Calculated properties

Ba2CoP2O8 (space group C2/m) by PBE+U → unit-cell edge length a 12.26 angstrom, cell length b 5.241 angstrom, lattice constant c 6.970 angstrom, lattice angle β of the conventional cell 105.3 deg
LuFe6Ge3Si3 (space group P-6m2), +1.6% uniaxial strain along [0001] by PBEsol → electronic DOS in a window of about ±0.4 eV centered on the Fermi energy 0.792 states/eV per atom, near-EF spin polarization -42.81 %, largest single-site spin moment (m_max) 1.298 μ_B, uniaxial stress (+ tensile, − compressive) 4.565 GPa
SnSiC2 (space group P63mc), +1.5% uniaxial strain along [11-20] by SevenNet-l3i5 (machine-learned potential) → strain energy 2.083 meV per atom, uniaxial stress (+ tensile, − compressive) 3.352 GPa
MoRuPt4Si6 (space group Pm) by PBEsol → V/N 14.4 Å³ per atom
CuSn4 (space group Ccce) by PBE → V/N 24.5 Å³ per atom
LuAlO3 (space group I4/mcm) by mBJ → calculated Eg (direct) 6.107 eV
tetragonal PbTiO3 (space group P4mm), +1.5% uniaxial strain along [001] by PBEsol → calculated Eg (direct) 2.491 eV
WMoSe4 (space group P-3m1) by PBE+D3(BJ) → V/N 19.7 Å³ per atom
Pd5NiTe6 (space group P-3m1), -2.25% uniaxial strain along [0001] by PBEsol → electronic DOS in a window of about ±0.4 eV centered on the Fermi energy 0.588 states/eV per atom
Pt3Pd (space group Cmmm), +1% uniaxial strain along [100] by CHGNet 0.3.0 (machine-learned potential) → V/N 15.6 Å³ per atom
Hf3TaC4 (space group P4/mmm) by PET-MAD-S 1.6 (machine-learned potential) → bulk modulus B 229 GPa
LiHS (space group Ama2), +4.5% shear strain between [001] and [010] by PBEsol → strain energy 2.147 meV per atom, tangential stress 1.007 GPa
AgBiS2 (space group P4/mmm) by PBEsol → energy per atom referenced to the R-3m structure 98.08 meV per atom
BaMg4Si3 (space group P4/mmm) by PET-OMAD-S (machine-learned potential) → V/N 22.4 Å³ per atom [lab value: volume = 22.90 Å³/atom (293 K, diffraction)]
Al2PSb (space group R3m), -3% uniaxial strain along [0001] by WC → electron effective mass 0.15 m_0
NaHgSc2Te4 (space group P4/mmm) by AM05 → lowest q = 0 optical phonon frequency ν_opt (minus sign if imaginary) -36.81 cm-1